Calculated properties

1. ZrTiCN in R3m: r²SCAN average volume per atom 11.2 A^3/atom
2. Nb12ZnGa3 in Pmmm: r²SCAN average volume per atom 17.1 A^3/atom
3. BiMnSbO6 in P4_2nm: r2SCAN+U average volume per atom 12.4 A^3/atom
4. Sc2Cr4In3C3 in C2/c: r²SCAN average volume per atom 14.6 A^3/atom
5. MgPoO3 in Pnma: r²SCAN average volume per atom 12.1 A^3/atom
6. Mg2Cu3 in Cmce: r²SCAN average volume per atom 15.5 A^3/atom
7. Ba3SrLa2Te6 in C2/m: r2SCAN+rVV10 average volume per atom 38.3 A^3/atom
8. Mg3Ga in P6_3/mmc: r²SCAN average volume per atom 20.0 A^3/atom
9. VMn4Co10Ge5 in R-3m: r²SCAN average volume per atom 11.6 A^3/atom
10. Cr2MnC in Cmcm: r²SCAN average volume per atom 10.2 A^3/atom
11. Sr2PtSbO6 in C2/m: r²SCAN average volume per atom 14.1 A^3/atom
12. Cu(NH3)2CO3 in P2_1/c: r2SCAN+rVV10 average volume per atom 8.1 A^3/atom [experiment: volume = 8.48 Å³/atom (diffraction)]
13. AgCuBr3 in C2/c: r2SCAN+U+rVV10 average volume per atom 25.2 A^3/atom
14. VCr2AlB4 in Pmmm: r²SCAN average volume per atom 8.8 A^3/atom
15. Ba8RhPt2Ag in P2/m: r²SCAN average volume per atom 44.8 A^3/atom
16. NaAgBe2F6 in C2/c: r²SCAN average volume per atom 11.6 A^3/atom
17. C5H7N9 in Pc: r2SCAN+rVV10 average volume per atom 9.9 A^3/atom [experiment: volume = 10.54 Å³/atom (200 K, diffraction)]
18. Ba6CaMg in I4/mmm: r²SCAN average volume per atom 57.6 A^3/atom
19. LaFe2GeC in Cmcm: r²SCAN average volume per atom 16.0 A^3/atom
20. Y6CSe2S3 in C2/m: r²SCAN average volume per atom 21.6 A^3/atom
21. K2Mn3(SO4)3(OH)2·2H2O in Cmc2_1: r2SCAN+U average volume per atom 11.6 A^3/atom
22. Zr4Ir3 in R-3m: r²SCAN average volume per atom 19.6 A^3/atom
23. silver hexafluorogermanate (Ag2GeF6) in P2_1/c: r²SCAN average volume per atom 14.2 A^3/atom
24. K2Cr2SnO6 in C2/m: r2SCAN+U average volume per atom 13.7 A^3/atom